Computed values

GePb₂SiC₃Sn in P1 by PET-OMat-S (machine-learned potential) -> shear modulus (Hill average) 54.91 GPa, Young's modulus (Hill average) 135.6 GPa, highest zone-centre vibration of the computed cell 695.9 cm⁻¹, energy of mixing from GeSi3C3Sn and GePb3C3Sn in the Cm structure -4.922 meV/atom, Poisson's ratio (Hill average) 0.235, longitudinal speed of sound in a polycrystal 4.603 km/s
Ba3OS2 in P-3m1, +0.8% uniaxial strain along [1-100] by HSE06 -> lattice constant a 4.323 Å, lattice constant c 10.65 Å, density 4.770 g/cm³, mean distance to the nearest neighbour 3.008 Å, shortest distance from S to its first shell of neighbours 3.143 Å, longest distance from S to its first shell of neighbours 3.150 Å
In₂GaAlSb₃As in P1 by HISS -> bulk modulus 58 GPa
Mg2CdZn3O6 in P3m1 by HSE06+BSE -> refractive index at 589 nm with excitons 2.116
BaSrAsI in R3m, -1.6% biaxial strain in the (11-20) plane by r²SCAN -> volume 38.3 Å³ per atom
SrSb₂Sc₂O₇ in R32 by r2SCAN+D3(BJ) -> theoretical smallest direct gap 4.186 eV
intermetallic Pt₂RhZn in Pmm2 by rMS-RPBEl -> formation energy -0.20 eV per atom
Ti2NbSb in Ama2 by SevenNet-0 (machine-learned potential) -> shear modulus (Hill average) 44.28 GPa, Young's modulus (Hill average) 119.8 GPa, Poisson's ratio (Hill average) 0.353, longitudinal speed of sound in a polycrystal 5.245 km/s, transverse speed of sound in a polycrystal 2.498 km/s, elastic Debye temperature 318.2 K
zirconium palladium nickel silicide ZrPdNiSi₂ in I-4m2 by r²SCAN -> density 7.061 g/cm³, mean distance to the nearest neighbour 2.445 Å, lattice constant a 3.826 Å, lattice constant c 10.04 Å, mean distance from the Pd site to its 4 nearest neighbours 2.349 Å
scandium indium nitride ScInN₂ in R3m by LMBJ (remark: doubtful) -> hole mass (harmonic mean over directions) 1.058 m_e
calcium rhodium silicide CaRhSi in P4/nmm by SevenNet-0 (machine-learned potential) -> elastic constant C44 28.98 GPa, Poisson's ratio (Hill average) 0.286, longitudinal speed of sound in a polycrystal 4.694 km/s, transverse speed of sound in a polycrystal 2.571 km/s, elastic Debye temperature 313.5 K
Ba₂HfS₂Se₂ in I4/mmm, +1.2% biaxial strain in the (001) plane by SG4 -> energy relative to the unstrained cell 3.459 meV/atom, mean in-plane stress, positive in tension 1.668 GPa
Ca₂AsH in P-3m1 by PBEsol (remark: doubtful) -> hole mass (harmonic mean over directions) 0.818 m_e
TiFe4Au in F-43m by MACE-MPA-0 (machine-learned potential) -> lowest optical phonon at the zone centre (negative if imaginary) 107.3 cm⁻¹
WMoSiGe₃ in Amm2 by PBEsol -> longitudinal speed of sound in a polycrystal 6.377 km/s, transverse speed of sound in a polycrystal 3.991 km/s, elastic Debye temperature 536.9 K
Sr₂ZnO₂Br₂ in C2/m by r2SCAN+D3(BJ)-ATM -> lowest optical phonon at the zone centre (negative if imaginary) 64.70 cm⁻¹, mean electronic relative permittivity 3.529, long-wavelength refractive index (mean over directions) 1.879
VGe2 in I4/mmm, +1.8% shear strain between [001] and [110] by PET-MAD-S 1.6 (machine-learned potential) (remark: without LO-TO splitting) -> highest zone-center phonon 252 cm⁻¹
C40 VSi₂ by mBEEF -> volume 12.4 Å³ per atom; vs experiment: volume = 12.82 Å³/atom (diffraction)
LiSr₂NSe in P4/mmm by PBEsol -> volume 21.1 Å³ per atom
intermetallic Ca₂PtAu in Amm2 by r²SCAN -> density of states within about 0.2 eV of the Fermi level 0.343 states/eV per atom, mean Fermi velocity 6.469 10⁵ m/s, Drude plasma energy (mean over directions) 4.532 eV, resistivity times mean free path, ρλ (mean over directions) 18.60 10⁻¹⁶ Ω m²
barium calcium magnesium telluride BaCaMgTe₃ in Cmcm, +3% biaxial strain in the (100) plane by PBEsol (remark: without LO-TO splitting) -> highest zone-center phonon 275 cm⁻¹
Ta2TiAlN2 in P4/nmm by r²SCAN -> volume 12.4 Å³ per atom
titanium fluoride TiF in R-3m by LDA -> volume 12.3 Å³ per atom
Zn₄O₃S in I-42m by r2SCAN+D3(BJ) -> static dielectric constant 9.5